Na5SiAs3 (P21/c): calculated and measured properties

Volume. Calculations give 22.68 Å³/atom with r²SCAN and 22.88 Å³/atom with HSE06. Measurements give 23.03 Å³/atom (diffraction).